Volume: calculated and measured

K2OsO2Cl4 (I4/mmm)
- calculated, PBE: 25.56 Å³/atom
- calculated, HSE06: 24.98 Å³/atom
- calculated, PBEsol: 23.29 Å³/atom
- calculated, r2SCAN: 23.68 Å³/atom
- calculated, SevenNet-l3i5 (machine-learned potential): 25.36 Å³/atom
- calculated, MACE-MPA-0+D3(BJ) (machine-learned potential): 25.03 Å³/atom
- calculated, LDA: 20.82 Å³/atom
- calculated, r2SCAN+rVV10: 22.49 Å³/atom
- lab: 23.76 Å³/atom (diffraction)

C14H16Cl2N2O6 (P-1)
- calculated, rVV10: 9.494 Å³/atom
- calculated, r2SCAN+D3(BJ): 9.411 Å³/atom
- calculated, r2SCAN+D3(BJ)-ATM: 9.524 Å³/atom
- calculated, PET-MAD-S 1.6+D3(BJ) (machine-learned potential): 9.524 Å³/atom
- calculated, r2SCAN+rVV10: 9.23 Å³/atom
- calculated, r2SCAN+D4: 9.501 Å³/atom
- lab: 9.91 Å³/atom (180 K, diffraction)

AlB2-type YB2
- calculated, PBE+rVV10L: 12.02 Å³/atom
- calculated, PBE: 12.09 Å³/atom
- calculated, B3LYP: 12.26 Å³/atom
- calculated, TM: 11.89 Å³/atom
- calculated, HSE06: 12.01 Å³/atom
- calculated, r2SCAN: 12.15 Å³/atom
- calculated, LDA: 11.53 Å³/atom
- calculated, optB86b-vdW: 12.02 Å³/atom
- lab: 12.12 Å³/atom (diffraction)
- lab: 11.98 Å³/atom (diffraction)

fransoletite (Ca3Be2(HPO4)2(PO4)2·4H2O)
- calculated, r2SCAN: 9.87 Å³/atom
- lab: 9.96 Å³/atom (diffraction)

La3GaBr3 (Pm-3m)
- calculated, PET-OMAD-S (machine-learned potential): 31.75 Å³/atom
- calculated, PET-OMat-S (machine-learned potential): 33.08 Å³/atom
- calculated, PBE: 33.16 Å³/atom
- calculated, r2SCAN: 33.01 Å³/atom
- calculated, PBEsol: 31.46 Å³/atom
- calculated, r2SCAN+rVV10: 32.53 Å³/atom
- lab: 32.03 Å³/atom (diffraction)

perovskite-type LuRh3B
- calculated, PET-OMAD-S (machine-learned potential): 14.02 Å³/atom
- calculated, LDA: 13.72 Å³/atom
- calculated, PBE: 14.52 Å³/atom
- calculated, r2SCAN: 14.21 Å³/atom
- calculated, PET-OMat-S (machine-learned potential): 14.42 Å³/atom
- calculated, r2SCAN+rVV10: 14.07 Å³/atom
- calculated, SevenNet-l3i5 (machine-learned potential): 14.58 Å³/atom
- calculated, PBEsol: 14 Å³/atom
- lab: 13.99 Å³/atom (diffraction)
- lab: 14.16 Å³/atom (diffraction)

Ca4Mn3O3(BO3)3(CO3) (P63)
- calculated, r2SCAN+U: 11.06 Å³/atom
- lab: 11.01 Å³/atom (diffraction)

Heusler LiRhGa2
- calculated, PET-MAD-S 1.6 (machine-learned potential): 13.64 Å³/atom
- calculated, PBE: 14.03 Å³/atom
- calculated, SG4: 13.42 Å³/atom
- calculated, AM05: 13.37 Å³/atom
- calculated, MS2: 13.52 Å³/atom
- calculated, LDA: 13.13 Å³/atom
- calculated, r2SCAN: 13.55 Å³/atom
- calculated, PBEsol: 13.42 Å³/atom
- lab: 13.55 Å³/atom (diffraction)

LiO2 (Pnnm)
- calculated, HSEsol: 8.107 Å³/atom
- calculated, r2SCAN: 8.44 Å³/atom
- calculated, LDA: 7.885 Å³/atom
- calculated, PBEsol: 8.434 Å³/atom
- calculated, HSE06: 8.464 Å³/atom
- lab: 9.61 Å³/atom (diffraction)

C2H9P2O6N (P-1)
- calculated, r2SCAN+rVV10: 8.69 Å³/atom
- lab: 9.01 Å³/atom (296 K, diffraction)

β-acetonitrile (C2H3N)
- calculated, vdW-DF3-opt1: 9.113 Å³/atom
- calculated, LDA: 8.278 Å³/atom
- calculated, r2SCAN+D3(BJ): 9.501 Å³/atom
- calculated, PBEsol+D3(BJ): 8.952 Å³/atom
- calculated, rVV10: 9.387 Å³/atom
- calculated, r2SCAN+D4: 9.625 Å³/atom
- calculated, HSE06+D3: 10.07 Å³/atom
- calculated, CHGNet 0.3.0+D3(BJ) (machine-learned potential): 9.868 Å³/atom
- lab: 10.74 Å³/atom (206 K, diffraction)

C5H4AgN2O6Re (P21/c)
- calculated, r2SCAN+rVV10: 12.19 Å³/atom
- lab: 12.73 Å³/atom (223 K, diffraction)